First-principles data

compound	space group	system	theory	remark	result	experimental value
WRe	P3m1	at 16 GPa	DFT (LDA)	-	average DOS within approximately ±0.2 eV of the Fermi level 0.901 states/eV per atom; relative enthalpy ΔH (vs. CsCl-type) 158.9 meV per atom	-
Ba2SnTiO6	Amm2	(001)-plane biaxial strain: -1%	rigid-ion Morse (force field)	doubtful	mean atomic volume 13 Å³ per atom	-
VSnS4	P3m1	(0001)-plane biaxial strain: -1.5%	MACE-MPA-0+D3(BJ) (machine-learned potential)	-	mean atomic volume 19 Å³ per atom	-
Ba6AgIn	P-6m2	at p = 1 GPa	RPBE	-	average DOS within approximately ±0.2 eV of the Fermi level 1.273 states/eV per atom	-
HfZr3O8	P-4m2	[110] axis strained uniaxially by +1.6%	DFT-r2SCAN	-	average electron effective mass 0.88 mₑ	-
SmRhIn5	P4/mmm	-	DFT-PBEsol	-	average DOS within approximately ±0.2 eV of the Fermi level 1.694 states/eV per atom; spin polarisation in the vicinity of the Fermi level 80.21 %; maximum atom-resolved spin moment 5.416 Bohr magnetons	-
Ru2Co2PdSi10	R3m	-	DFT-r2SCAN	-	mean atomic volume 14 Å³ per atom	-
NaLaAlTaO6	F-43m	-	DFT-PBEsol	-	formation energy -3.0 eV atom⁻¹	-
ScB3N4	Pmm2	-	MACE-MPA-0 (machine-learned potential)	doubtful: it includes the strain energy of another functional's geometry	formation energy -0.6 eV atom⁻¹	-
ScAlN2	P4/mmm	(110)-plane biaxial strain: +0.8%	DFT-r2SCAN	-	average electron effective mass 0.28 mₑ	-
LaYAl2O6	I-42m	(001)-plane biaxial strain: -2.4%	DFT-PBEsol	-	strain perpendicular to the (001) plane 1.876 %	-
RhSi	P2_1/c	(100)-plane biaxial strain: -1.5%	DFT-r2SCAN	-	theoretical bandgap 0.0 eV	-
ZrTa3Si4	Pmm2	-	WC	-	average DOS within approximately ±0.2 eV of the Fermi level 0.446 states/eV per atom	-
InGaZnO4	R3m	+1.5% biaxial strain in the (0001) plane	DFT-PBE	-	E_strained − E_unstrained 3.996 meV per atom; average in-plane stress (σxx + σyy)/2 (tensile > 0) 3.433 GPa	-
Ge7Si5	P3m1	-	DFT-HSE06	-	theoretical bandgap 0.8 eV	-
CuO	P4_2/mmc	-	DFT (LDA)	-	average DOS within approximately ±0.2 eV of the Fermi level 0.526 states/eV per atom; Fermi-surface average of vF 3.148 10⁵ m/s	-
face-centered cubic Au	-	-	DFT-PBEsol	-	transverse sound velocity vt of the polycrystalline aggregate 1.127 km/s; θD from the mean sound velocity 148.4 K	transverse speed of sound = 1200 m/s (293 K, hard-drawn), Debye temperature = 170 K (fcc)
HfNbSi2O8	P-4m2	-	MACE-MPA-0 (machine-learned potential)	without LO-TO splitting	highest Γ-point phonon frequency 785 cm⁻¹	-
CrHfCN	R3m	-	SevenNet-l3i5 (machine-learned potential)	not the ground state	K0 235 GPa	-
cubic SrTiO3	-	relaxed from Pmmm	DFT-HSE06	doubtful: it includes the strain energy of another functional's geometry	relative energy E_rel (reference: P4mm structure) 0.02 meV per atom	-
antifluorite Rb2S	-	(001)-plane biaxial strain: -3%	DFT-PBEsol	-	lowest ω_opt(Γ) (< 0 if imaginary) 87.96 cm⁻¹	-
In6Se5S	-	isolated sheet, uniaxial Δa/a0 = +1%, with a the shortest lattice vector	DFT-r2SCAN	-	transverse in-plane strain ε_trans -0.294 %	-
BaCdF4	R-3m	-	r2SCAN0	-	theoretical lowest direct bandgap 7.732 eV	-
Mo2CoNiSi8	P2/m	at p = 8 GPa	DFT-PBE	-	longest center-to-vertex distance in the Mo coordination polyhedron 2.712 angstrom; volumetric strain -4.382 %	-
B2PN	P-4m2	-	GFN1-xTB (tight binding)	doubtful	average electron effective mass 0.62 mₑ	-
Zr2GeSiS2	P-4m2	(001)-plane biaxial strain: +0.8%	DFT-PBEsol	-	cell parameter a 3.589 angstrom; c-axis length 7.955 angstrom; density 5.629 g/cc; mean NN distance 2.627 angstrom; minimum first-shell coordination distance d_min of Ge 2.538 angstrom; longest center-to-vertex distance in the Ge coordination polyhedron 2.825 angstrom	-
hexagonal CdS	-	-	DFT (LDA)	without LO-TO splitting	highest Γ-point phonon frequency 307 cm⁻¹	CdS (F-43m): highest zone-centre phonon = 246 cm⁻¹ (film, 4.1 nm, 100 K, in situ resonant Raman)
CaCN2	R-3m	(0001)-plane biaxial strain: -0.5%	SevenNet-0 (machine-learned potential)	-	mean atomic volume 15 Å³ per atom	unstrained CaCN2 (R-3m): volume = 14.54 Å³/atom (diffraction)
orthorhombic Ca2Si	Pnma	uniaxially strained by -3% along [010], zero transverse strain	DFT-PBEsol	-	mean NN distance 2.982 angstrom; minimum first-shell coordination distance d_min of Ca 2.919 angstrom; longest center-to-vertex distance in the Ca coordination polyhedron 3.160 angstrom	-
Li3Fe2Si2O8	Pc	-	PBE+U	-	mean atomic volume 12 Å³ per atom	-
HfNb2N3	P-3m1	-	DFT-PBEsol	-	cell parameter a 3.118 angstrom; c-axis length 7.669 angstrom; density 10.45 g/cc; mean NN distance 2.204 angstrom	-
MnCoNi2	Pmmm	[001] axis strained uniaxially by -1.5%	DFT-PBE	-	mean atomic volume 11 Å³ per atom	-